Calculated properties

According to PBE, Rb2ZrF6 in P-3m1, #164 (remark: doubtful) has a reciprocal of the direction-averaged inverse hole effective mass of 7.913 m₀.

According to PBE, LiTaO3 in P4/mbm has a ΔE_f of -2.64 eV per atom. Experiment gives LiTaO3 (rhombohedral, R3c) a formation enthalpy of -1416 kJ/mol (powder, 298 K, oxide melt solution calorimetry with thermochemical cycle).

According to PBEsol, Sr3HfTiO7 in I4mm, #107 has a lattice parameter along the a axis of 4.006 angstrom, a c-axis lattice parameter of 20.45 angstrom, a mass density of 6.085 g/cc, a nearest-neighbor distance averaged over all atoms of 2.123 angstrom, a minimum distance from O to its nearest neighbors of 1.917 angstrom and a longest O–X distance (X = first-shell neighbor) of 2.090 angstrom.

According to PBE+D3, ordered In0.5Ga0.5Se in P6_3mc, #186 (remark: without LO-TO splitting) has an ω_max(Γ) of 262 cm-1.

At the rev-vdW-DF2 level, PtSiCSn in R3m, #160 (at 4 GPa) shows a volume of 15.0 A^3/atom.

At the LDA+U level, a nanosheet of FeCl3 (remark: doubtful) shows a reciprocal of the direction-averaged inverse hole effective mass of 1.735 m₀.

At the PBEsol level, face-centered cubic Pd (at 2.5 GPa) shows a near-Fermi-level density of states (DOS, window half-width ≈ 0.2 eV) of 2.109 states/eV per atom, an average electron speed at the Fermi level of 3.008 10⁵ m/s and a melting temperature T_m of 1917 K. In the lab, Pd (Fm-3m) at ambient pressure shows a melting point of 1828 K (CRC Handbook value).

According to PBEsol, MnFe2PdNi2 in Cm, #8 (+1.2% biaxial strain in the (001) plane) has a magnetic moment per atom of 1.71 μB/atom.

According to LDA, ordered In0.5Sc0.5N in P3m1, #156 has a m_e* of 0.21 m₀.

According to PBE, CoAuAl in P3m1, #156 has a near-Fermi-level density of states (DOS, window half-width ≈ 0.2 eV) of 0.699 states/eV per atom, an average electron speed at the Fermi level of 3.356 10⁵ m/s, a DOS spin polarization near E_F of -36.17 % and a highest spin magnetic moment among all atomic sites of 0.962 μB.

At the PBE+D4 level, zincblende InP in F-43m, #216 (+1% biaxial strain in the (001) plane) shows a volume of 25.8 A^3/atom. Experimentally, unstrained InP (F-43m) has a volume of 25.27 Å³/atom (diffraction).

According to PBE+SOC, a nanosheet of GeTe has an IP of 4.19 eV.